1. TaWTiS₆ (Cm): PET-MAD-S 1.6 (machine-learned potential) (remark: doubtful: it includes the strain energy of another functional's geometry) ΔEf -1.16 eV per atom
2. Ni₂Ge (P6₃/mmc), -1.6% uniaxial strain along [11-20]: DFT (r2SCAN) c-axis length 5.038 Å, density 9.161 g cm⁻³, mean nearest-neighbor separation 2.365 Å, minimum first-shell distance around Ge 2.288 Å, first-shell Ge bond distance (max.) 2.681 Å, average transverse strain 0.685 %; vs observed: unstrained Ni2Ge (B8_1, P63/mmc): a = 3.934, c = 5.056 Å
3. TbPtC₂ (Amm2), -1% uniaxial strain along [100]: PET-OMat-S (machine-learned potential) average volume per atom 13.8 Å³ per atom
4. IrPd₂NiSi₄ (Pm): MACE-MPA-0 (machine-learned potential) average volume per atom 14.1 Å³ per atom
5. FeNi₇ (P6̄m2): DFT-LDA average volume per atom 10.1 Å³ per atom
6. Al₂Te₃ (I4₁md), +1.2% uniaxial strain along [110]: DFT (r2SCAN) computed lowest direct bandgap 2.251 eV; vs observed: unstrained Al2Te3 (hexagonal, P63mc): band gap = 2.2 eV
7. NiAg₂Cu₄ (R3m), at 10 GPa: DFT (r2SCAN) average volume per atom 12.3 Å³ per atom
8. Ti4CoNiAl5 (Pm), -2% biaxial strain in the (010) plane: HISS average volume per atom 14.6 Å³ per atom
9. B2 MnPd, -1.2% biaxial strain in the (001) plane: hybrid DFT (HSE06) (remark: not the ground state) average volume per atom 15.8 Å³ per atom; vs observed: unstrained MnPd (Pm-3m): volume = 15.63 Å³/atom (diffraction)
10. C2I4O2Pt2 (C2/c), at 1 GPa: HSE06+D3(BJ) computed band gap 2.49 eV
11. Sn2VSe5Te (P3m1): rev-vdW-DF2 N(E) within ~0.2 eV of EF 0.561 states/eV per atom, spin polarization near the Fermi level 54.43 %, maximum site-projected spin moment 1.473 μ_B
12. PtBiS (P2₁3): hybrid DFT (HSE06) computed band gap 0.00 eV
13. K₃AlF₆ (Fm3̄m): HSEsol computed band gap 8.45 eV
14. Ga₂SeTe₂ (Imm2), +0.75% uniaxial strain along [100]: M06 computed band gap 2.55 eV; vs observed: unstrained Ga2SeTe2 (defect zincblende, vacancies without long-range order, F-43m): band gap = 1.27 eV (optical transmission and reflectance)
15. Ti₅WCo₄ (P4/mmm): EAM (force field) (remark: without LO-TO splitting) maximum zone-center phonon frequency (no LO-TO splitting) 267 cm-1
16. ZnPbHg₆Se₈ (Pm): hybrid DFT (HSE06) computed lowest direct bandgap 0.964 eV, optical transition energy (median) 4.100 eV
17. Rb₃OsO₄ (I4/mmm): MACE-MPA-0 (machine-learned potential) G_Hill 13.51 GPa, Hill Young's modulus EH 35.78 GPa, c11 67.92 GPa, c12 41.99 GPa, c13 21.49 GPa, c33 33.58 GPa
18. half-Heusler YNiBi, +2% biaxial strain in the (001) plane: WC average volume per atom 22.5 Å³ per atom
19. SnSi₅C₆ (R3), -2% uniaxial strain along [0001]: DFT (r2SCAN) computed band gap 2.82 eV
20. Sb₂AsS₂ (C2/m): HSE06+D3 average volume per atom 24.1 Å³ per atom; vs observed: volume = 24.04 Å³/atom (diffraction)
21. In₃PAs₂ (Imm2), -0.8% biaxial strain in the (001) plane: GFN1-xTB (tight binding) E(ε) − E(0) 0.614 meV per atom, ⟨σ∥⟩ (tension positive) -0.450 GPa
22. SrPdSb (P6₃/mmc): hybrid DFT (HSE06) ΔEf -1.06 eV per atom
23. UReB3 (P63/mmc), +0.8% uniaxial strain along [11-20]: MACE-MPA-0 (machine-learned potential) average volume per atom 11.5 Å³ per atom; vs observed: unstrained UReB3 (P63/mmc): volume = 11.40 Å³/atom (diffraction)
24. In₂Ga₃P₅ (Imm2): DFT (r2SCAN) directionally averaged hole effective mass (harmonic mean) 0.243 m₀